Simulation summary

At the r2SCAN+DMFT at 600 K with a fixed double counting level, Cr3AlC2 (space group P6_3/mmc) shows a spectral weight on magnetic ions normalised to the total at the poorer edge of the DMFT energy gap, assigned 0 if there is no gap or a broad band sets it of 0.00 %.

According to r²SCAN, B2 ScAl (space group Pm-3m) has a magnetization M of 0.00 μB/atom.

At the r²SCAN level, Hf2TiN (space group Immm) shows a compression modulus of 166 GPa.

At the r²SCAN level, Ti6CN2 (space group P4_2/mnm) shows a ΔEf of -1.23 eV/atom.

At the ab initio molecular dynamics (r2SCAN, at a learned potential's melting point) level, Ca3Ir2Ga2 (space group Pbcm) shows a volume of the solid at the calculated melting point from ab initio molecular dynamics of 23.24 Å³ per atom.

According to r²SCAN, wurtzite-derived Zn3WN4 has a compression modulus of 162 GPa.

According to r²SCAN, Mn4Fe2Ga3 (space group P-3m1) has a V/N of 13.6 Å³ per atom.

According to r²SCAN, the Ga2Ti7O6(1 1 1) surface (space group C2/m) has a WF of 3.66 eV.

At the HSE06+D3 level, TlTmTe2 (space group R-3m) shows a V/N of 31.8 Å³ per atom.

According to HSE06, SrAg2Se2 (space group P-3m1) has a calculated minimum direct band gap of 1.47 eV.

According to r²SCAN, ZnIn2SiAs4 (space group I-42m) has a V/N of 24.8 Å³ per atom.

According to r²SCAN, half-Heusler titanium nickel tin (space group F-43m) has a V/N of 17.2 Å³ per atom. As measured, it has a volume of 17.47 Å³/atom (diffraction).

At the r²SCAN level, CaYRuH6 (space group F-43m) shows a compression modulus of 77 GPa.

At the r2SCAN+rVV10 level, fluorite-type strontium chloride shows a crystallographic density Dx of 3.14 g cm⁻³, an E_compound − E_competing phases of 9 meV atom⁻¹ and a cohesive energy (E_coh) of 4.45 eV/atom. Experimentally, SrCl2 (Fm-3m) has a density of 3.052 g/cm³ (cubic, 298 K) and a cohesive energy of 295.9 kcal/mol.

According to r²SCAN, Cs3Te22 (space group I4/m) has a ΔEf of -0.28 eV/atom.

According to r2SCAN+rVV10, HgCdTeS (space group R3m) has a crystallographic density Dx of 6.60 g cm⁻³, an E_compound − E_competing phases of 85 meV atom⁻¹ and a cohesive energy (E_coh) of 2.30 eV/atom.

At the r²SCAN level, the AgTe5(0 0 1) surface (space group Cmcm) shows a WF of 5.04 eV.

According to r²SCAN, Ta9O21(PO4) (space group I-4) has a compression modulus of 198 GPa.

At the r²SCAN level, the (100) surface of Pb2ScSbO6 (space group Imm2) shows a surface formation energy of 0.94 J/m2.

According to OFR2, FePd5 (space group Cmmm) has a V/N of 14.3 Å³ per atom.

According to r2SCAN+U, Li5Cu2Fe5O12 (space group C2) has a crystallographic density Dx of 4.74 g cm⁻³ and an E_compound − E_competing phases of 36 meV atom⁻¹.

According to r²SCAN, spinel magnesium scandium sulfide has a calculated Eg of 1.99 eV. In the lab, it shows a band gap of 3.0 eV (powder, 300 K, optical).

At the r²SCAN level, Co5B16 (space group Pmma) shows a V/N of 7.2 Å³ per atom.

According to DFT (HSE06), GeV2O6 (space group P-1) has a HSE06 starting-point band gap for G0W0 of 1.94 eV.